DFT results

Calculations on BiO3Sc (space group R3c, rhombohedral) (in the unit cell of BiGaO3) with HSE06 hybrid DFT yield a theoretical VBM–CBM gap of 4.11 eV. Calculations on In6P5Sb (space group C222, orthorhombic) (in the unit cell of In6P5As) with DFT (PBEsol) yield a theoretical VBM–CBM gap of 0.36 eV. In experiments on In6P5Sb (alloy, F-43m), the band gap is 1.03 eV (film, 10 K, fit to optical absorption spectrum). With r2SCAN meta-GGA, we obtain for Ga2Se2Te (space group I41md) (-4.5% biaxial strain in the (110) plane, other dimensions held) a theoretical VBM–CBM gap of 1.84 eV. With DSH, we obtain for KNa3Te2 (space group P-4m2, tetragonal) a theoretical VBM–CBM gap of 3.60 eV. With HSE06 hybrid DFT, we obtain for AuCaSi (space group P-6m2, hexagonal) (in the unit cell of SrAuSi) a theoretical VBM–CBM gap of 0.00 eV. Calculations on ScInS2 (space group R-3m) with SCAN0 yield a theoretical VBM–CBM gap of 1.72 eV. With GW (G0W0 from r2SCAN), we obtain for Al2N5Sc3 (space group C2/m, monoclinic) a theoretical VBM–CBM gap of 1.75 eV. With MS-B86bl, we obtain for GaNaSe2 (space group I-42d, tetragonal) a theoretical VBM–CBM gap of 2.33 eV. Calculations on BaB2HfO6 (space group R-3) (+1% uniaxial strain along [11-20]) with M05-2X yield a theoretical VBM–CBM gap of 9.73 eV. Calculations on B2 VRu (space group Pm-3m) (-3% biaxial strain in the (111) plane, other dimensions held) with SCAN+rVV10 yield a theoretical VBM–CBM gap of 0.00 eV. As measured, unstrained VRu (CsCl type, Pm-3m) has a band gap of 0 eV (a metal, no gap). Calculations on Zn4SiGeO8 (space group F-43m) with r2SCAN+D3(BJ)-ATM yield a theoretical VBM–CBM gap of 2.73 eV. Calculations on CaS2 (space group Immm, orthorhombic) with LC-ωPBE yield a theoretical VBM–CBM gap of 6.42 eV. With HSE06 hybrid DFT, we obtain for As4GaIn4P (space group R3m, rhombohedral) a theoretical VBM–CBM gap of 0.52 eV. With r2SCANh, we obtain for BrClH2O2PbSr (space group Cm, monoclinic) a theoretical VBM–CBM gap of 4.44 eV. With HSE06 hybrid DFT, we obtain for Be3SeTe3Zn (space group R3m, rhombohedral) a theoretical VBM–CBM gap of 2.28 eV. Calculations on Se2V3 (space group I4/mmm, tetragonal) (in the unit cell of Nb3Se2) with HSE06 hybrid DFT yield a theoretical VBM–CBM gap of 0.00 eV. Calculations on Pb2S2SnTe (space group P-3m1, trigonal) (P = 4 GPa) with r2SCAN meta-GGA yield a theoretical VBM–CBM gap of 0.16 eV. With GW (G0W0 from HSE06), we obtain for Al4As3GaSb2 (space group R3m, rhombohedral) a theoretical VBM–CBM gap of 1.18 eV. With HSE06 hybrid DFT, we obtain for Hg2Mg2SSe3 (space group P3m1, trigonal) (in the unit cell of Cd2Hg2SSe3) a theoretical VBM–CBM gap of 0.91 eV. Calculations on Co2FeNiZr8 (space group P422, tetragonal) with HSE06 hybrid DFT yield a theoretical VBM–CBM gap of 0.00 eV. With r2SCAN meta-GGA, we obtain for β-Si3N4 (space group P63/m) (at 3 GPa) a theoretical VBM–CBM gap of 5.03 eV. As measured, Si3N4 (amorphous) at ambient pressure has a band gap of 5.0 eV (298 K). Calculations on stannite-type CdCu2GeTe4 (P = 1 GPa) with HSE06 hybrid DFT yield a theoretical VBM–CBM gap of 0.78 eV. With HSE06 hybrid DFT, we obtain for Cs3NbO9Ta2 (space group Cmmm, orthorhombic) a theoretical VBM–CBM gap of 2.85 eV. Calculations on GeInSbTe4 (space group R3m, rhombohedral) with HSE06 hybrid DFT yield a theoretical VBM–CBM gap of 0.47 eV.